1. Nb2Cr2CN [P4mm, no. 99], +1.5% [100] uniaxial strain: PBEsol volume 11.2 Å³ per atom
2. PdNi3Ge4 (palladium nickel germanide) [Pm, no. 6], +1% [010] uniaxial strain: optB88-vdW density of states within about 0.2 eV of the Fermi level 0.344 states/eV per atom
3. WS3 [Cmce]: PBEsol mean electron effective mass 0.37 electron masses
4. Cd3Zn2S5 [I4/mmm]: LDA theoretical band gap 0.00 eV
5. cubic MgPb2TeO6, +1% equibiaxial strain in (001), other strain components zero: PBE lowest optical phonon at the zone centre (negative if imaginary) -116.6 cm⁻¹
6. RbKSn2O3 (rubidium potassium tin oxide) [R-3m, no. 166], (0001) biaxial strain, ε = +0.5%: PBE volume 24.2 Å³ per atom
7. HfZrGeO6 [P3m1, no. 156]: GW (G0W0 from PBE) theoretical band gap 3.13 eV
8. ilmenite sodium antimonate, (0001) biaxial strain, ε = -0.5%: r²SCAN (remark: doubtful) hole mass (harmonic mean over directions) 4.257 m_e
9. Nb2CrN3 [P-6m2]: PET-OMat-S (machine-learned potential) bulk modulus 272 GPa
10. InB2N3, freestanding sheet, in-plane uniaxial ε = +0.75%, ⊥ shortest lattice translation: PBE electron affinity 2.05 eV
11. CdHgTe2 (cadmium mercury telluride) [P4/mmm, no. 123], -0.75% [001] uniaxial strain: LDA mean transverse strain 0.155 %
12. InAl3S6 (indium aluminum sulfide) [Cm, no. 8]: r²SCAN formation energy -1.10 eV per atom
13. HfSiC2 [P3m1, no. 156]: HSE06 theoretical smallest direct gap 1.275 eV
14. Ti3VO8 (titanium vanadium oxide) [C2/m, no. 12], +3% [010] uniaxial strain: PBE theoretical band gap 0.00 eV
15. InGaAs2 (indium gallium arsenide) [P3m1, no. 156]: PBEsol volume 25.4 Å³ per atom
16. LaAs3O8 [Cm, no. 8], pressurized to 3 GPa: PBEsol longest distance from O to its first shell of neighbours 2.159 Å, change in volume -10.96 %
17. manganese disilicide (MnSi2) [I4/mcm, no. 140]: r²SCAN formation energy -0.04 eV per atom
18. simple cubic bismuth [Pm-3m, no. 221]: PBE lattice constant a 3.275 Å, density 9.875 g/cm³, mean distance to the nearest neighbour 3.275 Å [observed: Bi (rhombohedral, R-3m): density 9.8 g/cm³ (298 K)]
19. ilmenite-type magnesium metastannate: LDA hole mass (harmonic mean over directions) 1.803 m_e
20. fluorite-type nickel disilicide: PBEsol density of states within about 0.2 eV of the Fermi level 0.294 states/eV per atom, mean Fermi velocity 6.674 10⁵ m/s
21. ZrTiVN3 [P3m1], +0.8% uniaxial strain along [1-100]: r²SCAN density of states within about 0.2 eV of the Fermi level 0.505 states/eV per atom, energy relative to the unstrained cell 0.710 meV/atom, uniaxial stress, positive in tension 2.938 GPa
22. PdMg [P4/mmm]: PBEsol transverse speed of sound in a polycrystal 2.362 km/s, elastic Debye temperature 316.7 K
23. intermetallic NbW [Cmmm, no. 65], same cell size and shape as VW: r²SCAN theoretical band gap 0.00 eV
24. GeSi3 [C2, no. 5], (001) biaxial strain, ε = -1.5%: Tersoff (force field) volume 21.5 Å³ per atom
25. tantalum pentoxide (Ta2O5) [Pmmn, no. 59]: GLLB-SC theoretical smallest direct gap 5.128 eV [observed: Ta2O5 (Amm2): band gap 4.0 eV (powder, diffuse reflectance)]
26. Pb3HgSnS5 (lead mercury tin sulfide) [I4mm, no. 107]: PET-OMat-S (machine-learned potential) volume 26.0 Å³ per atom
27. Ag5SnPbO6 (silver tin lead oxide) [P312, no. 149], -0.75% [11-20] uniaxial strain: PBE theoretical band gap 0.00 eV
28. 2H-tin disulfide, -2.4% [1-100] uniaxial strain: PBE+D3 theoretical smallest direct gap 1.839 eV [observed: unstrained SnS2 (P-3m1): smallest direct gap 2.88 eV (optical measurement)]
29. TaNbN2 [P-3m1]: PBE volume 10.9 Å³ per atom
30. Ge2ScSbTe5 [Cm, no. 8]: PBEsol (remark: doubtful: the gap is so narrow that the bands may be inverted) mean electron effective mass 0.08 electron masses
31. 413 MAX phase Ti4AlN3: PET-OMAD-S+D3(BJ) (machine-learned potential) volume 10.7 Å³ per atom [observed: volume 11.33 Å³/atom (diffraction)]
32. Mg2HfGeO6 [R3, no. 146]: TASK mean electron effective mass 0.89 electron masses